{"compound": "RbSc(SeO3)2", "space_group": "P63mc", "method": "PBEsol", "volume [A^3/atom]": 17, "experiment": "volume = 16.57 Å³/atom (298 K, diffraction)"}
{"compound": "La₄InSbS₉", "space_group": "No. 92", "method": "revPBE+D3", "volume [A^3/atom]": 24, "experiment": "volume = 24.90 Å³/atom (293 K, diffraction)"}
{"compound": "CsCl-type thallium iodide", "space_group": "No. 221", "method": "r²SCAN0", "volume [A^3/atom]": 38, "experiment": "volume = 36.99 Å³/atom (diffraction)"}
{"compound": "Cu2Sb-type dimanganese antimonide", "method": "BLYP", "volume [A^3/atom]": 18, "experiment": "volume = 18.17 Å³/atom (diffraction)"}
{"compound": "Tl₂TeI₆", "space_group": "No. 14", "method": "PBE", "volume [A^3/atom]": 44, "experiment": "volume = 40.12 Å³/atom (diffraction)"}
{"compound": "BaSn₂S₅", "space_group": "No. 56", "method": "HSE06+D3", "volume [A^3/atom]": 24, "experiment": "volume = 25.21 Å³/atom (293 K, diffraction)"}
{"compound": "monoclinic chromium(II) sulfide", "method": "revPBE+D3", "remark": "D3 may have made this false", "volume [A^3/atom]": 16, "experiment": "CrS (P63/mmc): volume = 14.81 Å³/atom (diffraction)"}
{"compound": "Th7Rh3", "space_group": "P63mc", "method": "MACE-MPA-0 (a learned potential that was trained on PBE), at its own relaxed structure and not DFT's", "volume [A^3/atom]": 27, "experiment": "volume = 27.40 Å³/atom (diffraction)"}
{"compound": "molybdenum sesquisulfide (Mo₂S₃)", "space_group": "No. 11", "method": "revPBE", "volume [A^3/atom]": 17, "experiment": "volume = 16.48 Å³/atom (diffraction)"}
{"compound": "Pr3Ga3Ge2O10S3", "space_group": "P-62c", "method": "r²SCANh", "volume [A^3/atom]": 16}
{"compound": "cubic BAs", "space_group": "F-43m", "method": "revPBE", "volume [A^3/atom]": 14, "experiment": "volume = 13.63 Å³/atom (diffraction)"}
{"compound": "PbCuAsS3", "space_group": "Pmn21", "method": "PBE+D3", "volume [A^3/atom]": 22, "experiment": "volume = 22.44 Å³/atom (diffraction)"}
{"compound": "AgAuTe₄", "space_group": "No. 13", "method": "PBE0", "volume [A^3/atom]": 30, "experiment": "volume = 27.76 Å³/atom (diffraction)"}
{"compound": "defect chalcopyrite cadmium thiogallate", "space_group": "No. 82", "method": "AM05", "volume [A^3/atom]": 23, "experiment": "volume = 22.37 Å³/atom (diffraction)"}
{"compound": "orthorhombic iron disilicide", "method": "rev-vdW-DF2", "volume [A^3/atom]": 12, "experiment": "volume = 12.54 Å³/atom (diffraction)"}
{"compound": "NaBaP3O9", "space_group": "P212121", "method": "AM05", "volume [A^3/atom]": 15, "experiment": "volume = 14.02 Å³/atom (diffraction)"}
{"compound": "KEuSiS₄", "space_group": "No. 4", "method": "r²SCANh", "volume [A^3/atom]": 26, "experiment": "volume = 24.64 Å³/atom (170 K, diffraction)"}
{"compound": "cerium monosilicide (CeSi)", "space_group": "No. 62", "method": "r2SCAN", "volume [A^3/atom]": 24, "experiment": "volume = 24.42 Å³/atom (diffraction)"}
{"compound": "NaNO2", "space_group": "Imm2", "method": "SCAN", "volume [A^3/atom]": 13, "experiment": "volume = 13.00 Å³/atom (30 K, diffraction)"}
{"compound": "LaPdBi", "space_group": "F-43m", "method": "RPBE", "volume [A^3/atom]": 29}
{"compound": "CsBiGeS₄", "space_group": "No. 14", "method": "LDA", "volume [A^3/atom]": 27, "experiment": "volume = 28.72 Å³/atom (153 K, diffraction)"}
{"compound": "CsCl-type LuIr", "method": "revPBE", "volume [A^3/atom]": 19, "experiment": "volume = 18.50 Å³/atom (diffraction)"}
{"compound": "URu2Si2", "space_group": "I4/mmm", "method": "optB88-vdW", "volume [A^3/atom]": 17, "experiment": "volume = 16.32 Å³/atom (diffraction)"}
{"compound": "B2 PdAl", "space_group": "No. 221", "method": "SCAN", "volume [A^3/atom]": 14}
{"compound": "Cu₃SbSe₄", "space_group": "No. 121", "method": "LAK", "volume [A^3/atom]": 24, "experiment": "volume = 22.59 Å³/atom (diffraction)"}
{"compound": "Tl₂BiP₂S₇", "space_group": "No. 15", "method": "vdW-DF3-opt2", "volume [A^3/atom]": 25, "experiment": "volume = 25.30 Å³/atom (175 K, diffraction)"}
{"compound": "K₂ZnSn₂Se₆", "space_group": "No. 130", "method": "PBE", "volume [A^3/atom]": 32, "experiment": "volume = 29.55 Å³/atom (293 K, diffraction)"}
{"compound": "cubic dysprosium oxide", "method": "vdW-DF2", "volume [A^3/atom]": 16, "experiment": "volume = 15.01 Å³/atom (diffraction)"}
{"compound": "cubic Laves phase NdPt₂", "method": "rev-vdW-DF2", "volume [A^3/atom]": 19, "experiment": "volume = 18.98 Å³/atom (diffraction)"}
{"compound": "B2 TmCd", "method": "r2SCAN", "volume [A^3/atom]": 25, "experiment": "volume = 24.21 Å³/atom (diffraction)"}
{"compound": "KSi₂P₃", "space_group": "No. 15", "method": "r²SCAN+D4", "volume [A^3/atom]": 22, "experiment": "volume = 22.44 Å³/atom (296 K, diffraction)"}
{"compound": "C15 NdIr₂", "method": "r²SCAN-L", "volume [A^3/atom]": 19, "experiment": "volume = 18.33 Å³/atom (diffraction)"}